* hexagonal cadmium telluride(112̄0) slab, 14.0 Å slab: HSE06@PBE electron affinity 3.87 eV [experiment: CdTe (F-43m): electron affinity 4.28 eV]